Computed values

r2SCAN meta-GGA run on PtSn2S6 (P-3m1) (remark: doubtful: it includes the strain energy of another functional's geometry) finished: formation energy = -0.46 eV/atom
HSE06@PBE run on SrCaNCl (R3m), +2.4% biaxial strain in the (0001) plane finished: calculated E_g = 3.22 eV
DFT (PBEsol) run on Sr2ZrSnO6 (I4/m), at 2.5 GPa finished: V/N = 13.2 Å3/atom
DFT (PBEsol) run on Ba2LaAg3O6 (P4/mmm), +3% biaxial strain in the (110) plane (remark: doubtful) finished: density of states within about 0.4 eV of the Fermi energy = 0.142 states/eV per atom
PBE+D3 run on GeSiS2Se2 (P1), P1 order with 67% unlike pairs (remark: doubtful: it includes the strain energy of another functional's geometry) finished: relative energy vs. the C2 ordering with 67% heteroatomic pairs = -0.229 meV per atom
PW91 run on Ta2Nb2WP5 (R-3m) (remark: doubtful: it includes the strain energy of another functional's geometry) finished: formation energy = -0.35 eV/atom
HSEsol run on Mn2PI (P-6m2) (remark: not the ground state) finished: net spin moment = 2.41 μ_B/atom
PET-OMat-S (machine-learned potential) run on HfZrN (Pm), +1.5% biaxial strain in the (001) plane finished: strain energy per atom = 6.109 meV per atom, mean biaxial stress (tension positive) = 3.638 GPa
DFT (PBEsol) run on VWN2 (P-3m1), on the lattice of CrWN2 finished: density of states within about 0.2 eV of the Fermi energy = 0.462 states/eV per atom, average band velocity magnitude at E_F = 5.204 10⁵ m/s
DFT (PBEsol) run on Ga3AlP4 (Cm), +1% biaxial strain in the (010) plane finished: m_h* (harmonic average over directions) = 0.243 m0, strain energy per atom = 2.136 meV per atom, mean biaxial stress (tension positive) = 1.790 GPa
HSE06@PBE run on AlNbO4 (aluminium niobate) (P-4m2), at 20 GPa finished: calculated E_g = 4.51 eV
DFT-LDA run on GaSc3O6 (R-3), at 6 GPa finished: calculated lowest direct bandgap = 4.338 eV
SCAN run on IrAl5 (R-3c) finished: density of states within about 0.4 eV of the Fermi energy = 0.392 states/eV per atom
SevenNet-l3i5 (machine-learned potential) run on Pt4GeSi3 (Pmn2_1), +3.6% biaxial strain in the (010) plane finished: V/N = 16.2 Å3/atom
SevenNet-l3i5 (machine-learned potential) run on SrZrNi4P4 (C2/m), at 9 GPa finished: V/N = 13.4 Å3/atom
DFT (PBE) run on Cu6SnSb (Pmm2) finished: distance from Cu to its farthest first-shell neighbor = 3.085 Å
DFT-LDA run on TaVO5 (P2/m) finished: V/N = 11.9 Å3/atom [experimental value: TaVO5 (Pnma): volume 16.19 Å³/atom (diffraction)]
PET-MAD-S 1.6 (machine-learned potential) run on PbGe3 (P6_3mc) finished: lowest zone-centre optic mode frequency (negative when imaginary) = 29.26 cm^-1
DFT-LDA run on In4GaAlN6 (P3m1), +2% uniaxial strain along [11-20] finished: lattice parameter a = 3.371 Å, c lattice constant = 16.51 Å, crystal density = 6.457 g/cm3, mean distance to the closest neighbouring atom = 2.017 Å, shortest Al–X distance (X in the first shell) = 1.859 Å, distance from Al to its farthest first-shell neighbor = 2.034 Å
MACE-MPA-0 (machine-learned potential) run on Ta2TiNbV2C4 (Pm) finished: B_0 = 253 GPa
PBE0 run on Al3NP2 (C222) (remark: doubtful: the step to a band edge, which was taken from another method's bands, may not hold here) finished: calculated E_g = 1.49 eV
PET-MAD-S 1.6 (machine-learned potential) run on Na2Li3F5 (I4/mmm), -3% biaxial strain in the (001) plane finished: V/N = 9.5 Å3/atom
PET-OMat-S (machine-learned potential) run on Mn3PtAu2Sb3 (P3m1) finished: formation energy = -0.12 eV/atom
DFT (PBEsol) run on ZrGeSi2O8 (P3m1) finished: m_h* (harmonic average over directions) = 2.049 m0